trigonal Ga2 In1 Lu1 O6 (space group No. 164) by PBEsol (remark: without LO-TO splitting) → top optical phonon 681 cm⁻¹
tetragonal Hf1 O9 Sr3 Ti2 (space group No. 123) by PBEsol (remark: without LO-TO splitting) → top optical phonon 793 cm⁻¹
NiTi2 (space group Fm-3m) by EAM (force field) (remark: without LO-TO splitting) → top optical phonon 246 cm⁻¹
trigonal C1 Hf1 Mo1 N1 (space group No. 156) by PET-OMAD-S (machine-learned potential) (remark: without LO-TO splitting) → top optical phonon 705 cm⁻¹
Ca2N (space group R-3m) by vdW-DF-cx (remark: without LO-TO splitting) → top optical phonon 413 cm⁻¹
InGa3TeSe3 (space group P3m1), at 6 GPa by PBE+D3(BJ) (remark: without LO-TO splitting) → top optical phonon 319 cm⁻¹
trigonal Ni1 Sn2 Zn1 (space group No. 164), (0001)-plane biaxial strain: -3%, cell clamped out of plane by SevenNet-l3i5 (machine-learned potential) (remark: without LO-TO splitting) → top optical phonon 225 cm⁻¹
cubic B12 Th1 (space group No. 225), 10 GPa by PBEsol (remark: without LO-TO splitting) → top optical phonon 1019 cm⁻¹
Ti4SSe7 (space group P3m1) by GFN1-xTB (tight binding) (remark: doubtful: it relaxed to a cell whose proportions differ from the given one's by over 8%; without LO-TO splitting) → top optical phonon 296 cm⁻¹
rhombohedral In1 Sb1 Se2 Te1 (space group No. 160), +1% isotropic strain within the (0001) plane by PBE+D3(BJ) (remark: without LO-TO splitting) → top optical phonon 181 cm⁻¹
monoclinic Pb1 Si1 Sn2 (space group No. 11), lattice parameters set to Sn₂GeSi values by PBEsol (remark: without LO-TO splitting) → top optical phonon 257 cm⁻¹
orthorhombic Au1 Co1 Fe1 Pd1 (space group No. 47) by SevenNet-0 (machine-learned potential) (remark: without LO-TO splitting) → top optical phonon 168 cm⁻¹
2H-CuScO2 (space group P63/mmc) by PBE (remark: without LO-TO splitting) → top optical phonon 711 cm⁻¹
lonsdaleite Ge, -2.25% [112̄0] uniaxial strain, lateral dimensions fixed by PBEsol (remark: without LO-TO splitting) → top optical phonon 296 cm⁻¹ [experimental value: unstrained Ge (4-layer polytype, P63/mmc): highest zone-centre phonon 299 cm⁻¹ (powder, Raman)]
Hg2ClI (space group I4mm) by r2SCAN+D3(BJ) (remark: without LO-TO splitting) → top optical phonon 245 cm⁻¹
BaSrZrPbO6 (space group Pmm2) by SevenNet-0 (machine-learned potential) (remark: without LO-TO splitting) → top optical phonon 707 cm⁻¹
alpha-GeTe, -1% isotropic strain within the (0001) plane by PET-OMat-S (machine-learned potential) (remark: without LO-TO splitting) → top optical phonon 153 cm⁻¹ [experimental value: unstrained GeTe (R3m): highest zone-centre phonon 123 cm⁻¹ (Raman)]
trigonal C1 Hf1 Si1 Sn1 (space group No. 156) by PET-OMat-S (machine-learned potential) (remark: without LO-TO splitting) → top optical phonon 839 cm⁻¹
tetragonal Ag2 O2 Sr1 (space group No. 141) by r2SCAN (remark: without LO-TO splitting) → top optical phonon 538 cm⁻¹
monoclinic Hf1 O4 W1 (space group No. 7) by PET-OMat-S (machine-learned potential) (remark: without LO-TO splitting) → top optical phonon 755 cm⁻¹
monoclinic Na1 Sb2 Se4 Tl1 (space group No. 12), +2% [001] uniaxial strain, lateral dimensions fixed by SevenNet-0 (machine-learned potential) (remark: without LO-TO splitting) → top optical phonon 166 cm⁻¹
Sc2 Se2 Te1, two-dimensional (2D) nanosheet, isotropic in-plane strain of +2.4% by PBE+SOC (remark: without LO-TO splitting) → top optical phonon 248 cm⁻¹
tetragonal Ag1 Al2 Co1 (space group No. 123) by PBE (remark: without LO-TO splitting) → top optical phonon 341 cm⁻¹
hcp Al (space group No. 194) by PBEsol (remark: without LO-TO splitting) → top optical phonon 309 cm⁻¹
rhombohedral ordered In₀.₄Ga₀.₄Al₀.₂Sb (space group No. 160), +0.75% isotropic strain within the (0001) plane by r2SCAN (remark: without LO-TO splitting) → top optical phonon 315 cm⁻¹
orthorhombic N3 P1 Si1 (space group No. 38) by PET-OMat-S (machine-learned potential) (remark: without LO-TO splitting) → top optical phonon 1114 cm⁻¹
cubic Al1 Bi1 O6 Sr2 (space group No. 225), lattice parameters set to Sr₂AlTaO₆ values by PBE (remark: without LO-TO splitting) → top optical phonon 815 cm⁻¹
Pb2SSe, sheet by PBE (remark: without LO-TO splitting) → top optical phonon 236 cm⁻¹
Pb4SSe3 (space group P4/mmm), -3% uniaxial strain along [001] by PBE (remark: without LO-TO splitting) → top optical phonon 196 cm⁻¹
monoclinic ordered Sn₀.₅Ge₁.₅SiN₄ (space group No. 6) by MACE-MPA-0 (machine-learned potential) (remark: without LO-TO splitting) → top optical phonon 896 cm⁻¹
trigonal N2 S1 Zr2 (space group No. 164), +2.4% isotropic strain within the (112̄0) plane by r2SCAN (remark: without LO-TO splitting) → top optical phonon 576 cm⁻¹
rhombohedral Ag1 La1 O2 (space group No. 166) by SevenNet-0+D3(BJ) (machine-learned potential) (remark: without LO-TO splitting) → top optical phonon 397 cm⁻¹